First-principles data

[HSE06+D3] HP1-S2Si [P2_1/c], +0.8% strain applied along the [010] axis: volume = 24.0 Å³ per atom; vs experimental value: unstrained S2Si (I-42d): volume 21.34 Å³/atom (diffraction)
[PET-OMAD-S (machine-learned potential)] BaSrW2O8 [I-4]: volume = 15.5 Å³ per atom
[PET-OMat-S (machine-learned potential)] Mg3Se2Te2Zn [R3m]: volume = 29.5 Å³ per atom
[HSE06] GaLuO3 [Imma]: formation energy per atom = -2.77 eV/atom
[OFR2] Cs2KMoCl6 [Fm-3m]: maximum local spin moment = 2.420 μB
[HSE06] GaAlTe3 [Cc]: maximum phonon frequency at Γ (simulation cell) = 354.8 1/cm
[r2SCAN+SOC] CdCu4Sc [F-43m], (110) biaxial strain, ε = +1.2%: volume = 14.5 Å³ per atom
[PBEsol] Cl6RbV [C2/m]: calculated smallest direct gap = 0.800 eV